1. HgF2 (P63mc, #186): PBE volume 15.9 Å³ per atom; vs observed: HgF2 (Fm-3m): volume 14.17 Å³/atom (diffraction)
2. Lu4In2O (I4/mmm, #139): r2SCAN volume 23.2 Å³ per atom
3. K2PdSb2 (Cmcm), no spin: r2SCAN volume 33.0 Å³ per atom
4. ZnBe3ReN5 (P21, #4): r2SCAN+rVV10 volume 9.7 Å³ per atom
5. RhP2 (Pa-3), no spin: r2SCAN volume 15.3 Å³ per atom
6. NiCl2 (Fd-3m, #227): r2SCAN+rVV10 volume 19.5 Å³ per atom; vs observed: NiCl2 (R-3m): volume 20.31 Å³/atom (diffraction)
7. PbSO4 (I41/a, #88): r2SCAN volume 13.2 Å³ per atom
8. RbCuNiF6 (F-43m, #216): r2SCAN+U volume 13.4 Å³ per atom
9. Mg3Sb2 (P-4m2, #115): r2SCAN volume 29.3 Å³ per atom; vs observed: Mg3Sb2 (P-3m1): volume 26.18 Å³/atom (diffraction)
10. TlLuHgSe3 (Cmcm, #63): r2SCAN+rVV10 volume 26.9 Å³ per atom
11. SrRhPd4As3 (Cmcm, #63): r2SCAN volume 18.2 Å³ per atom
12. K2LiInSb2 (Ibam): r2SCAN+rVV10 volume 31.4 Å³ per atom
13. Y2Co3P4 (P-4m2, #115): r2SCAN volume 14.9 Å³ per atom
14. t-Na3PS4: r2SCAN volume 21.3 Å³ per atom; vs observed: volume 21.44 Å³/atom (300 K, diffraction)
15. BiHgSe2Br (C2/m, #12): r2SCAN+rVV10 volume 27.5 Å³ per atom
16. LiCo3Si2 (P-3m1, #164): r2SCAN volume 10.1 Å³ per atom
17. MnTcO3 (C2/c): r2SCAN+U volume 12.1 Å³ per atom
18. Y4GeTe4 (P-3m1, #164): r2SCAN+rVV10 volume 31.2 Å³ per atom
19. KPtF6 (R-3, #148): PBE volume 16.5 Å³ per atom
20. RbAlAs2S5 (C2, #5): r2SCAN+rVV10 volume 27.1 Å³ per atom
21. YOs4B4 (P42/n, #86): r2SCAN volume 12.6 Å³ per atom
22. Li3B2C6 (P6/mmm, #191): PBE volume 7.8 Å³ per atom
23. SrPtSi (P63/mmc): PBE volume 23.6 Å³ per atom
24. Hg3TeS2 (C2, #5): r2SCAN+rVV10 volume 26.4 Å³ per atom
25. RbCeSe2 (R-3m, #166): r2SCAN+rVV10 volume 32.9 Å³ per atom; vs observed: volume 32.86 Å³/atom (153 K, diffraction)
26. Cs6BiSb (P-6, #174): PBE volume 68.8 Å³ per atom
27. Bi2O2S (P-3m1, #164): r2SCAN+D4 volume 18.3 Å³ per atom
28. Cs2TlCrF6 (Fm-3m): r2SCAN+U volume 19.3 Å³ per atom
29. Cs2HgFeCl6 (Fm-3m, #225): r2SCAN+rVV10 volume 27.8 Å³ per atom
30. ZrS2 (P63mc, #186): PBE volume 27.0 Å³ per atom
31. AcPtBi (R3m, #160): r2SCAN+rVV10 volume 30.1 Å³ per atom
32. KC8Br (P21/m): r2SCAN+rVV10 volume 14.1 Å³ per atom